Computed values

optB86b-vdW gives Mg5InAl (P4/mmm) (remark: doubtful: the k-mesh, or the interpolation on it, may be too coarse) an electronic density of states near the Fermi level (within about 0.2 eV) of 0.356 states/eV per atom.

LDA gives Cr<sub>2</sub>SiMoC<sub>4</sub> (P3m1, No. 156) a magnetic moment per atom of 0.5 μB per atom.

HISS gives ScInAl2N4 (C2/m) an atomic volume of 10 Å3/atom.

HSE12s predicts that IrCoNb<sub>2</sub>Zr<sub>2</sub>Si<sub>4</sub> (C222, No. 21) has a magnetic moment per atom of 0.4 μB per atom.

M05 gives ZnCd<sub>4</sub>S<sub>4</sub>Se (R3m, No. 160) a computed bandgap of 3.2 eV.

PBEsol gives MgBaTe<sub>2</sub> (R3m, No. 160) a lowest q = 0 optical phonon frequency ν<sub>opt</sub> (minus sign if imaginary) of 74.62 cm^-1, a direction-averaged lattice contribution to the thermal conductivity at 300 K of 1.895 W/(m K), a lattice contribution to the thermal conductivity normal to the c axis at 300 K of 1.685 W/(m K), a lattice contribution to the c-axis thermal conductivity at 300 K of 2.315 W/(m K) and a mean κ<sub>lat</sub> of the monoisotopic crystal at T = 300 K of 1.914 W/(m K).

r2SCAN predicts that rocksalt YS has a highest phonon frequency at q = 0 for the cell used in the calculation of 295.8 cm^-1, a Poisson's ratio ν<sub>H</sub> in the Hill approximation of 0.295, a polycrystalline longitudinal elastic wave velocity v<sub>l</sub> of 5.870 km/s, a polycrystalline shear wave velocity of 3.162 km/s and an elastic-constant Debye temperature T<sub>D</sub> of 380.6 K. In the lab, it shows a Poisson's ratio of 0.284 (single crystal, isotropic average of ultrasonic single-crystal elastic constants), a longitudinal speed of sound of 5.79 km/s (from the elastic constants, on a single crystal), a transverse speed of sound of 3.181 km/s (single crystal, isotropic average of ultrasonic single-crystal elastic constants) and a Debye temperature of 358 K (single crystal, calorimetric, low-temperature specific heat).

r²SCAN+rVV10 predicts that AlCu<sub>2</sub> (Cmmm, No. 65) has an electronic density of states near the Fermi level (within about 0.2 eV) of 0.236 states/eV per atom.

r²SCAN+SOC gives Nb2WSi6 (C222) an atomic volume of 14 Å3/atom.

r2SCAN gives Sc3In3YN7 (R3m) a lowest q = 0 optical phonon frequency ν<sub>opt</sub> (minus sign if imaginary) of 61.95 cm^-1 and a lattice contribution to the thermal conductivity normal to the c axis at 300 K of 10.04 W/(m K).

PBEsol predicts that CoNbTi<sub>4</sub> (P4/mmm, No. 123) has a lattice constant a of 2.935 angstrom, a unit-cell parameter c of 10.72 angstrom, a theoretical density of 6.176 g/cc, a mean NN distance of 2.684 angstrom and a mean nearest-neighbour (NN) distance of niobium for a coordination number of 12 of 2.917 angstrom.

AFQMC gives GeI<sub>2</sub> (R-3m, No. 166) an E<sub>coh</sub> per atom of 2.574 eV atom⁻¹. Experiment gives GeI2 (P-3m1) a cohesive energy of 2.31 eV per atom (heats of formation).